First-principles data

Calculations on NaCl-type potassium iodide with HSE06@PBE yield a calculated E_gap of 4.74 eV. Experimentally, it has a band gap of 6.0 eV (rocksalt).

Calculations on SnGeO2 in P4/nmm with LDA yield an enthalpy of formation of -1.44 eV per atom.

Calculations on HfZnLa2O6 in Fm-3m with MACE-MPA-0+D3(BJ) (machine-learned potential) yield an atomic volume of 13.1 Å3/atom.

Calculations on a free-standing 2D crystal of vanadium disulfide (VS2) with WC yield an electronic DOS in a window of about ±0.2 eV centered on the Fermi energy of 0.521 states/eV per atom, a spin polarization around the Fermi energy of -11.35 % and a largest atomic spin magnetic moment of 0.701 μ_B.

Calculations on RuRhCo2 in Cmmm with r2SCAN+rVV10 (remark: doubtful) yield an atomic volume of 12.6 Å3/atom.

With r2SCAN, we obtain for NbTiCN in Cm (-1.5% (001) biaxial strain) an electronic DOS in a window of about ±0.4 eV centered on the Fermi energy of 0.320 states/eV per atom, a strain-induced change in total energy of 9.051 meV per atom and a direction-averaged in-plane stress σip (positive for tension) of -9.232 GPa.

Calculations on Al4In2N3Sb3 in P3m1 with LDA yield an electronic DOS in a window of about ±0.4 eV centered on the Fermi energy of 0.269 states/eV per atom.

With PBEsol, we obtain for distrontium iridium tetroxide (Sr2IrO4) in I4/mmm an electronic DOS in a window of about ±0.2 eV centered on the Fermi energy of 0.524 states/eV per atom.

With PBE, we obtain for Pt3CoSi8 in Cmmm ([001] axis strained uniaxially by +3%) an atomic volume of 15.5 Å3/atom.

With PBE, we obtain for K2AgFeF6 in Fm-3m (-2% uniaxial strain along [111]) (remark: not the ground state) an atomic volume of 16.6 Å3/atom.

With r2SCAN+rVV10, we obtain for Sn3Si4Ge7 in R3m (R3m order with 14% unlike pairs) (remark: doubtful: it includes the strain energy of another functional's geometry) an enthalpy of formation of 0.09 eV per atom.

With PBEsol, we obtain for ScLiS2 in R-3m (-1% (0001) biaxial strain) a calculated E_gap of 1.23 eV.

With PBEsol, we obtain for AlCo2La2As in P4mm an electronic DOS in a window of about ±0.2 eV centered on the Fermi energy of 0.671 states/eV per atom, a spin polarization around the Fermi energy of 22.37 % and a largest atomic spin magnetic moment of 0.584 μ_B.

With PBE, we obtain for Ir2Pt2GeSi3 in Pm an electronic DOS in a window of about ±0.2 eV centered on the Fermi energy of 0.152 states/eV per atom.

With PBEsol, we obtain for rock-salt RbF in Fm-3m (-1% biaxial strain in the (110) plane) an electron effective mass of 0.48 m₀.

Calculations on CoMnNiO4 in Imma with PBE+U yield an enthalpy of formation of -1.57 eV per atom.

Calculations on zinc germanium nitride (ZnGeN2) in P3m1 (+0.75% (0001) biaxial strain) with PET-OMat-S+D3(BJ) (machine-learned potential) (remark: without LO-TO splitting) yield a top zone-centre optical mode of 746 cm⁻¹. Experiment gives unstrained ZnGeN2 (Pna21) a highest zone-centre phonon of 785.9 cm⁻¹ (single crystal, polarized micro-Raman).

Calculations on GaIn3P4 in R3m ([0001] axis strained uniaxially by +2%) with RPBE yield a strain-induced change in total energy of 3.355 meV per atom and a uniaxial stress (tension positive) of 2.067 GPa.

With PBE, we obtain for HfZrSiGeO8 in I-4m2 (+3% uniaxial strain along [110]) an average lateral strain of -1.040 %.

With PBE, we obtain for NiIrGe2 in Pmn21 a lattice parameter along the a axis of 3.629 angstrom, a unit cell dimension b of 5.388 angstrom, a c-axis lattice parameter of 6.146 angstrom, a density of 10.95 g/cm^3, an average nearest-neighbor distance of 2.430 angstrom and a shortest Ir–neighbor distance in the first coordination shell of 2.431 angstrom.

With PBEsol, we obtain for V3Al2N in P4132 (+1% biaxial strain in the (001) plane) an electronic DOS in a window of about ±0.4 eV centered on the Fermi energy of 0.613 states/eV per atom, a strain-induced change in total energy of 2.841 meV per atom and a direction-averaged in-plane stress σip (positive for tension) of 3.880 GPa.

With PBE, we obtain for SnPbCsI5 in Fmmm ([010] axis strained uniaxially by +0.5%) an atomic volume of 44.7 Å3/atom.

With LDA, we obtain for TaHfC2 in C2/m (P4/mmm configuration) (remark: doubtful: it includes the strain energy of another functional's geometry) a total energy with respect to the Cm-ordered phase of 13.09 meV per atom.

With PBE, we obtain for CoAl5 in P2/m (-1% biaxial strain in the (001) plane) an atomic volume of 14.5 Å3/atom.